DFT results

- Hf2TiS6 (space group C2/m): DFT-HSE06 calculated smallest valence-to-conduction band gap at the same k-point 1.402 eV
- rhombohedral Bi (space group R-3m), (0001) surface, 11.5 Å film: DFT (LDA) (remark: doubtful: the k-mesh, or the interpolation on it, may be too coarse) N(E) within ~0.2 eV of E$_{F}$ 0.104 states/eV per atom
- Al2PAs (space group P3m1), Hg substituting for Al (next to 3 As and 1 P), 1 in 18: DFT-r2SCAN (remark: doubtful: it includes the strain energy of another functional's geometry) substitutional energy 2.54 eV
- As2 Ba1 Cu2(100) slab (space group I4/mmm), 10.5 Å thick film: DFT-PBEsol γ$_{surf}$ 0.88 J/m²
- Al1 Ga2 N3 (space group Fmm2), two-dimensional structure, 1 layer thick: PBEsol0 electron affinity (EA) 1.93 eV
- Mg2 Pd1 Zn1(110) slab (space group P4/mmm), 9.1 Å thick film: DFT-PBE N(E) within ~0.2 eV of E$_{F}$ 0.396 states/eV per atom
- Hf1 Se4 Ti1 (space group Pc), nitrogen-on-selenium substitution (NSe) (site 3 of 4), 1/16 substitution: DFT-r2SCAN lattice parameter a 6.297 Å, lattice parameter b 6.486 Å, c-axis length 6.632 Å, mean dopant–neighbour distance over the 3 closest atoms 2.000 Å, lattice volume change on a per-atom basis -0.085 %
- NbW2GeSi5 (space group Cm), neutral Ge-on-W antisite (next to 2 Ge and 8 Si), 27-atom cell: DFT-r2SCAN average outward displacement of the defect's nearest neighbors 0.099 Å, largest displacement of a host atom 0.173 Å
- HfPtGe2 (space group Pmn21), (010) surface, 11.5 Å film: DFT-PBEsol γ$_{surf}$ 1.43 J/m²
- rutile-type silica(110) slab, 8.9 Å thick film: PBE+D3(BJ) calculated smallest valence-to-conduction band gap at the same k-point 3.631 eV [measured: bulk SiO2 (P42/mnm): optical gap = 8.75 eV (single crystal, 290 K, optical absorption threshold)]
- hafnium silicate (HfSiO$_{4}$) (space group I-4m2), (100) facet, 3.7 Å thick film: HSE06@PBE calculated smallest valence-to-conduction band gap at the same k-point 5.813 eV
- Al1 As2 In2 P1 (space group Cm): PET-MAD-S 1.6 (machine-learned potential) E$_{form}$ -0.46 eV/atom